First-principles data

Cr2WMoN4 (space group P3m1, #156)
functional: MACE-MPA-0 (machine-learned potential)
volume: 9.3 Å³ per atom

ordered W0.5Mo0.5Se2, ultrathin sheet, in-plane εxx = εyy = +4%
functional: MACE-MPA-0 (machine-learned potential)
remark: without LO-TO splitting
highest zone-center phonon: 302 cm⁻¹

CdNi2Cl6, ultrathin sheet
functional: SCAN
largest spin moment on one atom: 1.586 μB

Ta2ZnGe (space group Pmmm, #47)
functional: SCAN
density of states within about 0.2 eV of the Fermi level: 0.457 states/eV per atom
mean Fermi velocity: 5.410 10⁵ m/s

NbMoS4 (space group P-6m2)
functional: PET-OMat-S (machine-learned potential)
remark: doubtful: it includes the strain energy of another functional's geometry
formation energy: -0.93 eV per atom

ordered Ge0.5Si0.5C (space group P-4m2, #115), ε_biax = -1.5% in the (001) plane
functional: DFT-PBE
lattice constant a: 3.130 Å
lattice constant c: 4.530 Å
density: 4.666 g/cm³
mean distance to the nearest neighbour: 1.914 Å
shortest distance from Si to its first shell of neighbours: 1.896 Å
longest distance from Si to its first shell of neighbours: 1.896 Å

Mg2PtPb (space group P6_3/mmc, #194), under an applied pressure of 2 GPa
functional: TPSS
density of states within about 0.2 eV of the Fermi level: 0.188 states/eV per atom

face-centered cubic Ir
functional: vdW-DF
volume: 15.1 Å³ per atom
measured: volume 14.15 Å³/atom (diffraction)

zinc-blende ZnS (space group F-43m), -2% biaxial strain in the (111) plane
functional: DFT-PBEsol
volume: 18.7 Å³ per atom
measured: unstrained ZnS (F-43m): volume 19.84 Å³/atom (diffraction)

rutile MgF2 (space group P4_2/mnm, #136), ε_biax = +1% in the (001) plane
functional: DFT-PBE
static dielectric constant: 5.5
measured: unstrained MgF2 (P42/mnm): static permittivity 5.5

SiGe (space group R-3m), -1% uniaxial strain along [11-20]
functional: DFT-PBEsol
calculated band gap: 0.21 eV
measured: Si0.5Ge0.5 (alloy, amorphous): optical gap 1.45 eV (film, hydrogenated a-Si,Ge:H, about 50 at.% Ge, glow discharge, Tauc plot)

GeSi2O6 (space group C2, #5), ε_biax = +3.6% in the (010) plane
functional: DFT-PBE
lattice constant a: 9.119 Å
lattice constant b: 4.954 Å
lattice constant c: 5.787 Å
density: 2.856 g/cm³
mean distance to the nearest neighbour: 1.658 Å
shortest distance from Si to its first shell of neighbours: 1.639 Å